formula, observed, method, remark, lattice constant a [Å], lattice constant b [Å], lattice constant c [Å]
fangite (Tl3AsS4), "a = 8.894, b = 10.855, c = 9.079 Å (diffraction, on the paper's own axes)", revPBE, it relaxed far from the starting structure, 9.904, 11.956, 9.595